Computed values

At the QSGW with the vertex level, demicheleite-(I) (BiSI) (Pnma) (at the r2SCAN+rVV10 geometry) shows a calculated electronic band gap of 2.78 eV. In the lab, BiSI (Pnma) shows an optical gap of 1.64 eV (optical absorption).
At the vdW-DF2 level, tephroite (Mn<sub>2</sub>SiO<sub>4</sub>) shows a calculated electronic band gap of 1.31 eV.
According to r2SCANh, cubic BP (r2SCAN-optimized structure) has a calculated electronic band gap of 1.93 eV. As measured, it has a band gap of 2.0 eV (300 K).
According to r²SCAN, 1T-GeI<sub>2</sub> has a calculated electronic band gap of 2.26 eV. Measurements on it find a band gap of 2.59 eV (optical measurement).
According to PBEsol-1/2, orthorhombic NaScSe2O6 (#62) (r2SCAN-optimized structure) has a calculated electronic band gap of 5.23 eV. Experimentally, it has an optical gap of 5.5 eV (298 K, UV-vis diffuse reflectance).
At the optB86b-vdW level, CdI2-type MgI2 (P-3m1) shows a calculated electronic band gap of 3.46 eV.
According to HSE06+D3, InSb<sub>2</sub>Se<sub>4</sub>Br (C2/m) has a calculated electronic band gap of 1.54 eV. Measurements on it find a band gap of 1.35 eV (UV-vis diffuse reflectance).
According to HISS, pyrite-type NiS<sub>2</sub> (Pa-3) (r2SCAN-optimized structure) has a calculated electronic band gap of 3.07 eV. In experiments on NiS2 (Pa-3), the band gap is 0.27 eV.
According to revTPSS, CeRhAs (Pnma) has a calculated electronic band gap of 0.00 eV.
According to G0W0 from HSE06, NaH<sub>3</sub>Se<sub>2</sub>O<sub>6</sub> (P2<sub>1</sub>/c) (r2SCAN-optimized structure) has a calculated electronic band gap of 7.78 eV. In the lab, it shows an optical gap of 4.95 eV (α, single crystal, 293 K, optical absorption edge).
At the PBE+D3 level, delta-Er2S3 (P21/m) (remark: 4f levels left out) shows a calculated electronic band gap of 1.37 eV. Experiment gives it a band gap of 2.58 eV (monoclinic, single crystal).
According to r2SCAN+D3, NH4Cl (P-43m) has a calculated electronic band gap of 5.84 eV.
At the an optimally tuned hybrid level, MgAl2O4 spinel (Fd-3m) (on the r2SCAN structure) shows a calculated electronic band gap of 8.98 eV.
At the PBE0 level, Ba<sub>3</sub>Dy<sub>2</sub>P<sub>4</sub>S<sub>16</sub> (Pbcn) (remark: 4f levels left out) shows a calculated electronic band gap of 4.17 eV.
According to PBE0, PbVO<sub>3</sub>Cl (Pnma) (at the r2SCAN+rVV10 geometry) has a calculated electronic band gap of 3.91 eV. As measured, it has a band gap of 2.25 eV (powder, diffuse reflectance).
According to mTASK, Cu2MgSiS4 (Pmn21) (on the r2SCAN structure) has a calculated electronic band gap of 3.21 eV. Experiment gives it a band gap of 3.2 eV (powder, UV/Vis/NIR diffuse reflectance).